Simulation summary

formula, symmetry, case, method, remark, mean atomic volume [Å³/atom], observed
In2BiSbSe4, P2/m, -, GGA-PBEsol, -, 26.7, -
ZrO2 (zirconium(IV) oxide), P42/nmc, under 5 GPa, rigid-ion Morse (force field), doubtful, 10.8, ZrO2 (P42/nmc) at ambient pressure: volume = 11.13 Å³/atom (diffraction)
Sc3Bi2S, Immm, -, SOGGA11, -, 24.2, -
KLaTi2O6, C2/m, -, MACE-MPA-0 (machine-learned potential), -, 17.2, -
Bi3Sn2Hf4Sb3, Fmm2, -, AM05, -, 24.2, -
β-dimagnesium silicide, -, +1% (111) biaxial strain, LAK, -, 21.3, unstrained Mg2Si (Fm-3m): volume = 21.34 Å³/atom (diffraction)
RbLi5H4At2, C222, -, PET-MAD-S 1.6 (machine-learned potential), -, 18.5, -
Os3As2, P-3m1, -, r²SCAN, -, 15.6, -
Ti3NbN2, Imm2, -, PET-OMat-S (machine-learned potential), -, 13.1, -
Sn2SiGe4C, Cm, -, PET-MAD-S 1.6 (machine-learned potential), -, 21.8, -
FePTe, P21/c, -, r²SCAN, -, 16.6, -
MnTe (manganese monotelluride), Cmc21, -, SevenNet-0+D3(BJ) (machine-learned potential), doubtful, 31.0, MnTe (P63/mmc): volume = 24.89 Å³/atom (diffraction)
CuSrBaO2Se, I4/mmm, +1% (001) biaxial strain, GGA-PBEsol, -, 18.7, -
ZnPd2Mg2, Immm, -, HSE, -, 17.3, -
ZnPtTiMg, F-43m, -, r2SCAN+SOC, -, 15.5, -
Ga2AsP, Cmmm, -, GGA-PBEsol, -, 22.5, -
Sn3Cd3Se2Te4, C2/m, -, HSE, -, 28.6, -
AgAlS2, R-3m, +1% biaxial strain in the (0001) plane, PET-OMat-S (machine-learned potential), -, 20.5, unstrained AgAlS2 (P3m1): volume = 18.14 Å³/atom (diffraction)
ZnMgO2, C2/m, under 5 GPa, rigid-ion Morse (force field), -, 9.0, -
Al3ScInN5, R3m, -1.2% [0001] uniaxial strain, HSE, -, 12.1, -
CrF6, R-3, -, vdW-DF3-opt2, -, 12.8, -
W2CrSe4Te2, P3m1, -1.2% uniaxial strain along [0001], LDA+U, not the ground state; doubtful, 21.1, -
Pb2SnSiO8, C2/m, -, r²SCAN, -, 11.8, -
TiMo7, P4/mmm, -, PET-OMat-S (machine-learned potential), -, 15.7, -